{"compound": "Ag4Cu", "system": "(001) film, ~9 Å slab cut parallel to {111} of the cubic parent structure, with Au occupying the outermost Ag sites", "method": "WC", "work function φ [eV]": 5.2}
{"compound": "1T-tantalum disulfide", "system": "sheet, 5-layer-thick film", "measured": "TaS2 (P-3m1): work function = 5.2 eV", "method": "r²SCAN", "work function φ [eV]": 5.1}
{"compound": "AuGa", "space_group": "Pnma, no. 62", "system": "(110) surface plane, 7.8 Å slab", "method": "HSE06", "work function φ [eV]": 4.3}
{"compound": "Ba3SiCl2", "space_group": "Immm, no. 71", "system": "(100) surface plane, 7.0 Å slab", "method": "PBEsol", "work function φ [eV]": 2.0}
{"compound": "VMo2", "space_group": "C2/m, no. 12", "system": "(001) surface plane, 4.4 Å slab", "method": "HSE06", "work function φ [eV]": 4.6}
{"compound": "HfZr2Zn3", "space_group": "P4/mmm, no. 123", "system": "(101) surface plane, 12.4 Å slab", "method": "PBEsol", "work function φ [eV]": 4.0}
{"compound": "Ta4FePt", "space_group": "P4/mcc", "system": "(101) surface, 5.9 Å film", "method": "r²SCAN", "work function φ [eV]": 4.3}
{"compound": "CoAu2Zn5", "system": "(100) film, thickness: approx. 8 Å, indexing: ordered cell, substitution: Pt for outermost Au", "method": "r²SCAN", "work function φ [eV]": 4.5}
{"compound": "Ni2Si (dinickel silicide)", "space_group": "P-62m, no. 189", "system": "(10-10) surface plane, 5.5 Å slab", "measured": "Ni2Si (Pnma): work function = 4.94 eV", "method": "HSE03", "remark": "doubtful", "work function φ [eV]": 4.9}
{"compound": "CuIn", "space_group": "I4/m", "system": "(100) surface, 4.7 Å film", "method": "r2SCAN+SOC", "work function φ [eV]": 4.3}
{"compound": "AgCuIn2Bi2", "space_group": "F222, no. 22", "system": "(110) surface plane, 4.8 Å slab", "method": "LDA", "remark": "doubtful", "work function φ [eV]": 4.3}
{"compound": "Pt6Ni2Al", "space_group": "C2/m, no. 12", "system": "(100) surface plane, 8.1 Å slab", "method": "r2SCAN+rVV10", "work function φ [eV]": 4.8}